Simulation summary

MgCd₅Te₆ (magnesium cadmium telluride) [R3] was studied in DFT-r2SCAN (remark: without LO-TO splitting), where its highest Γ-point phonon frequency equals 241 cm-1.
Within DFT-r2SCAN, InSnSb (indium tin antimonide) [P3m1] (uniaxial strain ε = +1.5% along [0001]) (remark: without LO-TO splitting) is found to have a highest Γ-point phonon frequency of 127 cm-1.
Within rVV10, CuC2N2Se2 [P-1] (on the lattice of CuC2N2S2) (remark: without LO-TO splitting) is found to have a highest Γ-point phonon frequency of 2113 cm-1.
Within r²SCAN+D3(BJ), HfPt₃S₃Se₅ [Pm] (remark: without LO-TO splitting) is found to have a highest Γ-point phonon frequency of 351 cm-1.
Within SOGGA, γ-CuBr [F-43m] (remark: without LO-TO splitting) is found to have a highest Γ-point phonon frequency of 151 cm-1. In experiments on it, the highest zone-centre phonon is 138 cm⁻¹ (single crystal, 80 K, Raman).
Within DFT-r2SCAN, YNi₃Mn₂ intermetallic [P6/mmm] (remark: without LO-TO splitting) is found to have a highest Γ-point phonon frequency of 308 cm-1.
Hf₄RhIn intermetallic [P4/mmm] (+2.4% (001) biaxial strain) was studied in DFT-PBEsol (remark: without LO-TO splitting), where its highest Γ-point phonon frequency equals 172 cm-1.
Within DFT-r2SCAN, Ba₂Ag₂S₂Se [C2/m] (remark: without LO-TO splitting) is found to have a highest Γ-point phonon frequency of 231 cm-1.
Within DFT-r2SCAN, CdZn₄Te₅ (cadmium zinc telluride) [R3m] (remark: without LO-TO splitting) is found to have a highest Γ-point phonon frequency of 195 cm-1.
Within PET-OMAD-S+D3(BJ) (machine-learned potential), Al4TeSeS2 [R3m] (remark: without LO-TO splitting) is found to have a highest Γ-point phonon frequency of 463 cm-1.
W2SO5 [P4mm] (+1% biaxial strain in the (110) plane) was studied in PBE0 (remark: without LO-TO splitting), where its highest Γ-point phonon frequency equals 1081 cm-1.
Within DFT (LDA), TiCuAl₂ intermetallic [P4/mmm] (remark: without LO-TO splitting) is found to have a highest Γ-point phonon frequency of 399 cm-1.
Within MACE-MPA-0 (machine-learned potential), Y₂In₂AlN₅ (yttrium indium aluminum nitride) [R-3m] (remark: without LO-TO splitting) is found to have a highest Γ-point phonon frequency of 579 cm-1.
Within DFT-PBEsol, GeSi₆C [P3m1] (remark: without LO-TO splitting) is found to have a highest Γ-point phonon frequency of 708 cm-1.
CaCd₂ZnSe₄ (calcium cadmium zinc selenide) [R3m] (2 GPa) was studied in DFT-r2SCAN (remark: without LO-TO splitting), where its highest Γ-point phonon frequency equals 272 cm-1.
Within PET-OMat-S (machine-learned potential), TaNbWMo intermetallic [P4mm] (remark: without LO-TO splitting) is found to have a highest Γ-point phonon frequency of 248 cm-1.
Within r²SCAN+D3(BJ), CsNaOsO₄ (cesium sodium osmium oxide) [I-4] (remark: without LO-TO splitting) is found to have a highest Γ-point phonon frequency of 900 cm-1.
Within DFT-r2SCAN, InGa6As7 [R3m] (remark: without LO-TO splitting) is found to have a highest Γ-point phonon frequency of 280 cm-1.
Within DFT-r2SCAN, Sc₃Cu₂Zn intermetallic [P4/mmm] (uniaxial strain ε = -1% along [110]) (remark: without LO-TO splitting) is found to have a highest Γ-point phonon frequency of 238 cm-1.
Within DFT-HSE06, Cd4PbTe5 [R3m] (remark: without LO-TO splitting) is found to have a highest Γ-point phonon frequency of 153 cm-1.
PbTiO₃ (lead titanium oxide) [Pm-3m] (in the unit cell of PbWO₃) was studied in DFT-PBEsol (remark: without LO-TO splitting), where its highest Γ-point phonon frequency equals 439 cm-1. In the lab, unstrained PbTiO3 (tetragonal perovskite, P4mm) shows a highest zone-centre phonon of 626.8 cm⁻¹ (ceramic, 300 K, unpolarised Raman).
BeCuGaTe₃ (beryllium copper gallium telluride) [Cm] was studied in SevenNet-0+D3(BJ) (machine-learned potential) (remark: without LO-TO splitting), where its highest Γ-point phonon frequency equals 426 cm-1.
Within DFT-PBEsol, Y₂Si₃Al₃ [Pmmm] (remark: without LO-TO splitting) is found to have a highest Γ-point phonon frequency of 309 cm-1.
HgZn₇S₈ (mercury zinc sulfide) [P3m1] was studied in PET-MAD-S 1.6 (machine-learned potential) (remark: without LO-TO splitting), where its highest Γ-point phonon frequency equals 347 cm-1.
BaHg₂ intermetallic [Imma] (in the unit cell of BaIn₂) was studied in SevenNet-l3i5 (machine-learned potential) (remark: without LO-TO splitting), where its highest Γ-point phonon frequency equals 85 cm-1.
MoP [P-6m2] (+1.6% uniaxial strain along [1-100]) was studied in DFT (LDA) (remark: without LO-TO splitting), where its highest Γ-point phonon frequency equals 420 cm-1. When unstrained MoP (P-6m2) is measured, the highest zone-centre phonon is 409 cm⁻¹ (single crystal, Raman at room temperature).
Within DFT-PBEsol, CaCuAl₆ intermetallic [P4/mmm] (remark: without LO-TO splitting) is found to have a highest Γ-point phonon frequency of 416 cm-1.
Within PET-OMAD-S (machine-learned potential), Ca₃Se₂Te [P-3m1] (3 GPa) (remark: without LO-TO splitting) is found to have a highest Γ-point phonon frequency of 262 cm-1.
CaTi2Ir2 [I4/mmm] was studied in DFT-PBEsol (remark: without LO-TO splitting), where its highest Γ-point phonon frequency equals 300 cm-1.
Hf2TaMo3 [P4mm] was studied in DFT-HSE06 (remark: without LO-TO splitting), where its highest Γ-point phonon frequency equals 277 cm-1.
CdMgPt₂Al intermetallic [I-4m2] was studied in SevenNet-0 (machine-learned potential) (remark: without LO-TO splitting), where its highest Γ-point phonon frequency equals 340 cm-1.
Within PET-OMAD-S (machine-learned potential), Hg₄ZnS₅ (mercury zinc sulfide) [I-4m2] (uniaxial strain ε = +1% along [100]) (remark: without LO-TO splitting) is found to have a highest Γ-point phonon frequency of 279 cm-1.